First-principles data

| Crystal | Symmetry | Case | Method | Remark | Result | measured |
|---|---|---|---|---|---|---|
| H2HgNCl | No. 51 | uniaxial [010] strain of +0.5% | rVV10 | - | frequency of the lowest Γ-point optical mode (negative values denote imaginary frequencies) 42.19 cm-1 | - |
| Ca3AsBrCl2 | No. 123 | - | GAM | - | single-crystal elastic constant C13 14.66 GPa; single-crystal elastic constant C33 81.38 GPa; single-crystal elastic constant C44 19.38 GPa; VRH Poisson's ratio 0.227; aggregate compressional wave velocity VP 4.827 km s⁻¹; aggregate shear-wave velocity VS 2.868 km s⁻¹ | - |
| Ag2MoWTa4 | No. 38 | constrained to the Ta4WMoRu2 lattice | r2SCAN | - | average DOS within approximately ±0.2 eV of the Fermi level 0.718 states/eV per atom | - |
| PbMnSc | No. 194 | - | rev-vdW-DF2 | doubtful: it includes the strain energy of another functional's geometry | formation enthalpy 0.0 eV per atom | - |
| tetragonal BaO2 | I4/mmm | +1.5% uniaxial strain along [110] | r2SCAN | without LO-TO splitting | highest-frequency Γ mode without LO–TO splitting 912 cm-1 | unstrained BaO2 (I4/mmm): highest zone-centre phonon = 843 cm⁻¹ (powder, Raman) |
| AlGa2AsSb2 | No. 119 | uniaxial [110] strain of -3% | PBEsol | - | frequency of the lowest Γ-point optical mode (negative values denote imaginary frequencies) 55.82 cm-1 | - |
| NaH2SI | No. 51 | - | mBEEF | - | average volume per atom 25 Å³/atom | - |
| In2Ag3NiAu2 | No. 21 | - | SevenNet-0 (machine-learned potential) | - | formation enthalpy -0.1 eV per atom | - |